DFT results

Crystal, Symmetry, System, Method, Remark, Theoretical bandgap energy [eV], experiment
Zn3SSeTe, P3m1, -, HSE06@PBE, -, 1.2, -
Ca2ZrHfO6, No. 123, -, HSE06@PBE, -, 5.3, -
CdS, P63mc, -, PBE0@PBE, -, 2.8, "CdS (sphalerite, F-43m): band gap = 2.4 eV"
half-Heusler MgAuSn, -, at 1.5 GPa, PBE, -, 0.0, -
InAl5As6, No. 156, -, RPBE, -, 0.9, -
Zn2SeS, No. 115, "(001) biaxial strain, ε = +1%", HSE06, -, 2.5, -
CoAgCu4, No. 166, -, PBEsol, -, 0.0, -
ScTaInC, No. 186, "(0001) biaxial strain, ε = -0.8%", PBEsol, -, 0.0, -
KRbAu2O4, No. 38, -, r2SCAN, -, 1.7, -
Na2Pt, P63/mmc, +0.5% biaxial strain in the (10-10) plane, HSE06, "doubtful: the step to a band edge, which was taken from another method's bands, may not hold here", 0.0, -
GeCSi10, Cm, -, PBE, doubtful: the gap is so narrow that the bands may be crossed or inverted, 0.1, -
SnMgO2, -, "2D sheet, at the lattice parameters of SnCdO2", HSE06@PBE, -, 3.2, -
FeZnO2, No. 12, -, r2SCAN, not the ground state, 0.0, -
CdZnP2S6, No. 5, "(001) biaxial strain, ε = -1%", HSE06@PBE, -, 3.1, -
CoNi3Ge2Si2, No. 6, -, AM05, -, 0.0, -
LaCuSbO, P4/nmm, -, PBE, -, 0.0, -
RbCa2Nb3O10, P4/mmm, -, PBEsol, -, 1.6, -
Sn5Si3, No. 8, "[010], [001] shear strain component = +1.5%", optB88-vdW, -, 0.0, -
VFeSb, F-43m, -, GW (G₀W₀@LDA), doubtful: the gap is so narrow that the bands may be crossed or inverted, 0.1, -
ScGaSi2O7, No. 5, -, GW (G₀W₀@PBE), -, 6.4, -
wurtzite magnesium telluride, -, "(10-10) biaxial strain, ε = -3%", HSE06@PBE, -, 3.1, "unstrained MgTe (β, wurtzite, P63mc): band gap = 3.49 eV (direct)"
KBiTe2, R-3m, -, LDA, -, 1.0, -
barium triselenide, No. 113, "ε_[100] = -3%, uniaxial", LDA, -, 0.7, "unstrained BaSe3 (P-421m): band gap = 1.6 eV (powder, optical absorption edge)"
Sc2Ge2Se2S3, No. 156, -, PBEsol, -, 0.9, -